Simulation summary

When orthorhombic ZnTa<sub>2</sub>O<sub>6</sub> is calculated with r2SCAN, the cell volume per atom is 11.3 Å3/atom. Measurements on it find a volume of 11.32 Å³/atom (diffraction).
When Dy<sub>4</sub>HgSe<sub>2</sub> [R-3m, No. 166] is calculated with r2SCAN+rVV10 (remark: 4f moments left out; the magnetic order is undecided), the maximum on-site magnetic moment is 0.15 μ_B, the J<sub>s</sub> is 0.05 T and the absolute spin polarisation at the Fermi level is 27 %.
When B2 TiBe is calculated with r2SCAN+rVV10, the ρ is 3.78 g/cm³, the energy above the lowest-energy combination of other phases is 26 meV atom⁻¹, the E<sub>coh</sub> is 4.56 eV/atom and the D(E<sub>F</sub>) is 0.24 per eV per atom.
We ran r2SCAN on the (100) surface of Pr3TlN [Pm-3m] and found that its surface energy per unit area is 0.97 J m-2.
We ran r2SCAN on Ag<sub>2</sub>GaBSe<sub>4</sub> [I-4, No. 82] (temperature: 300, carriers: electrons, doping: 19) and found that its μ<sub>e</sub> (AMSET, 300 K, second-best axis) is 413 cm² V⁻¹ s⁻¹, its fraction of electron scattering due to polar phonons in the pure crystal at 300 K is 87 %, its electron POP scattering rate at 300 K (undoped crystal) is 24.9 per ps, its AMSET-calculated mobility at 300 K for an electron concentration of 10¹⁹ cm⁻³ is 429 cm² V⁻¹ s⁻¹, its σ (AMSET, n<sub>e</sub> = 10¹⁹ cm⁻³, T = 300 K) is 687 S/cm and its maximum n-type power factor along the best axis at 300 K (AMSET) is 7.0 μW/(cm K²).
When BaCu<sub>2</sub>Te<sub>2</sub> [Pnma, No. 62] is calculated with derived from a search for surface states (r2SCAN+rVV10) (remark: may differ on a face or cut of like energy), the bulk bandgap retention at the surface with a semilocal functional is 100 %.
When the (211) Na<sub>2</sub>CdTe<sub>2</sub> surface [Ibam, No. 72] is calculated with r2SCAN, the surface energy per unit area is 0.27 J m-2.
We ran the study of doping limits (r2SCAN, against HSE06's band edges) on La<sub>2</sub>ZnO<sub>4</sub> [P4<sub>2</sub>/ncm, No. 138] and found that its E<sub>F</sub> − E<sub>V</sub> at the p-type doping limit is -0.21 eV.
When the (10-1) NaYMgWO<sub>6</sub> surface [Pc, No. 7] is calculated with r2SCAN, the surface energy per unit area is 1.33 J m-2.
We ran the study of a defect in HSE06 (with r2SCAN+rVV10's lattice and size correction) on a Fe substitutional on Zn in MgZn<sub>2</sub>Te<sub>3</sub> [Cc, No. 9] and found that its defect acceptor ionization energy E<sub>A</sub> − E<sub>V</sub> calculated with HSE06 is 2.14 eV and its deepest defect energy level above the VBM or below the CBM, whichever is closer (DFT-HSE06) is 0.45 eV.
When Ca<sub>7</sub>Mg<sub>24</sub>AlO<sub>32</sub> [Fmmm, No. 69] is calculated with r2SCAN0, the calculated VBM–CBM gap is 0.00 eV.
We ran r2SCAN+rVV10 on CuGaSe2 [Pna21] and found that its weighted surface energy of the Wulff shape is 0.59 J m-2, its percentage of total facet area from the dominant form in the equilibrium morphology is 28 %, its flatness of the Wulff construction is 1.17 and its energy of formation of a 5 nm nanocrystal is -0.447 eV/atom.
We ran GW (G0W0@r2SCAN) on double perovskite Ba<sub>2</sub>InNbO<sub>6</sub> (start: r²SCAN) and found that its calculated VBM–CBM gap is 5.56 eV.
We ran r2SCAN on FeCo<sub>5</sub> [Cmmm, No. 65] (face: (1 9 1)) and found that its area fraction of {191} facets in the Wulff shape is 17 %.
We ran r2SCAN+rVV10 on the (100) surface of LaGa [C2/m] and found that its surface energy per unit area is 0.72 J m-2.
We ran r2SCAN+rVV10 on orthorhombic Ta<sub>3</sub>N<sub>5</sub> and found that its ΔE<sub>f</sub> is -1.32 eV/atom. Experimentally, it has a formation enthalpy of -849.8 kJ/mol, or -1.101 eV/atom (powder, high-temperature oxide melt drop solution calorimetry).